{"formula": "CuVBr2F", "sg": "P2/m", "xc": "PBEsol", "calculated E_g [eV]": 0.00}
{"formula": "B2 AlNi", "sg": "Pm-3m", "case": "constrained to the IrAl lattice", "measured": "AlNi (Pm-3m): Poisson's ratio 0.31 (single crystal, aggregate average of measured single-crystal constants); unstrained AlNi (B2, Pm-3m): C44 112.1 GPa", "xc": "PBE", "elastic constant C44 [GPa]": 72.60, "maximum site-projected spin moment [Bohr magnetons]": 0.000, "VRH Poisson's ratio": 0.271, "aggregate compressional wave velocity V_P [km s⁻¹]": 5.387, "polycrystalline shear wave velocity [km s⁻¹]": 3.021, "Debye temperature from elastic wave velocities [K]": 418.1}
{"formula": "Sc2ReO5", "sg": "P4/n", "xc": "PBEsol", "atomic volume [Å3/atom]": 10.9}
{"formula": "Cd4S3Se", "sg": "R-3m", "case": "at 1.5 GPa", "xc": "PBEsol", "atomic volume [Å3/atom]": 20.3}